First-principles data

Within r²SCAN+SOC, Ba2UCoS6 [Fm-3m] is found to have a calculated E_gap of 0.53 eV.

TiSn3S4Te4 [C2] was studied in PBEsol, where its calculated E_gap equals 0.00 eV.

Within HSE06, Zn3GeO4 [P1] is found to have a calculated E_gap of 3.06 eV.

Within PBE0, Rb2PbCl4 [C2/m] is found to have a calculated E_gap of 5.02 eV.

δ-Pd2Al3 [P-3m1] (+2% uniaxial strain along [1-100]) was studied in TM, where its calculated E_gap equals 0.00 eV.

Within r2SCAN, Sc3YN2 [P6_3/mmc] (at 8 GPa) is found to have a calculated E_gap of 0.00 eV.

NaPuCO5 [P6_3/mmc] was studied in PBE0, where its calculated E_gap equals 5.22 eV.

Within PBE0, Sc2S3 [Fddd] is found to have a calculated E_gap of 2.69 eV. Measurements on it find a band gap of 2.53 eV (powder, diffuse reflection spectroscopy).

C5FeO5 [C2/c] (at 3 GPa) was studied in r²SCAN0, where its calculated E_gap equals 5.68 eV.

Within HSEsol, Cu3AsS4 [P-43m] (-2.4% biaxial strain in the (001) plane) is found to have a calculated E_gap of 0.00 eV. As measured, unstrained Cu3AsS4 (Pmn21) has a band gap of 1.24 eV.

Ni3GeS4 [Fmm2] was studied in HSE06, where its calculated E_gap equals 0.00 eV.

InBrF [C2/m] was studied in HSE06+D3(BJ), where its calculated E_gap equals 3.01 eV.

Mg2V3O8 [C2/m] (-3% biaxial strain in the (001) plane) was studied in HSE06, where its calculated E_gap equals 1.97 eV.

Within MN15, AsSBr [P-1] (remark: doubtful: the cells may differ in a second way, such as a distortion that only some of them made, so their differences needn't come from the stated change) is found to have a calculated E_gap of 3.30 eV. When AsSBr (phase not stated) is measured, the optical gap is 2.67 eV (absorption edge).

S [I4/mmm] (at 1 GPa) was studied in HSE06+D3(BJ), where its calculated E_gap equals 0.00 eV. Experiment gives S (Fddd) at ambient pressure a band gap of 2.65 eV (direct).

Within HSE06, Pb4SSeTe2 [Pmmm] is found to have a calculated E_gap of 0.48 eV.

Cl [C2/m] was studied in QSGW, where its calculated E_gap equals 5.94 eV.

Within HSE06, Ag3CuS2 [I41/a] (+1.6% biaxial strain in the (001) plane) is found to have a calculated E_gap of 2.01 eV. Experimentally, unstrained Ag3CuS2 (jalpaite, I41/amd) has a band gap of 1.05 eV (298 K, direct).

Within TASK, BeHg5S4Te2 [P3m1] is found to have a calculated E_gap of 0.00 eV.

Within GW (G0W0 from PBE), AlB5N6 [P3m1] is found to have a calculated E_gap of 4.97 eV.

Within HSE06, Ag3TeO3F3 [R3] is found to have a calculated E_gap of 1.60 eV.

Within DD-RSH-CAM, Sr2TaNbN2O4 [P4cc] (at 7.5 GPa) is found to have a calculated E_gap of 3.14 eV.

Au4Ga4Se7Te [P3m1] was studied in LDA, where its calculated E_gap equals 0.00 eV.

Ru7Co [Fm-3m] (-0.8% biaxial strain in the (001) plane) was studied in HSE12, where its calculated E_gap equals 0.00 eV.

Within HISS, GeSe [P6_3/mmc] (+2.4% biaxial strain in the (10-10) plane, other dimensions held) is found to have a calculated E_gap of 0.00 eV. As measured, unstrained GeSe (orthorhombic, Pnma) has a band gap of 1.16 eV.

HfZr3STe7 [P3m1] (+1.6% biaxial strain in the (0001) plane, other dimensions held) was studied in MVS, where its calculated E_gap equals 0.00 eV.

TaPd2In [P4/mmm] was studied in HSE06, where its calculated E_gap equals 0.00 eV.

Within HSEsol, SrTlO6I [P312] is found to have a calculated E_gap of 3.26 eV.

Within HSEsol, Rb3KHg2Pb2 [Pm] is found to have a calculated E_gap of 0.41 eV.

Within r2SCAN, Ti3CoPt2Si3 [P3m1] (+2% biaxial strain in the (0001) plane, other dimensions held) is found to have a calculated E_gap of 0.00 eV.

InAlB2N4 [I-42m] was studied in HSE06, where its calculated E_gap equals 4.21 eV.

Within HSE06, FeI3 [P-31m] is found to have a calculated E_gap of 1.39 eV.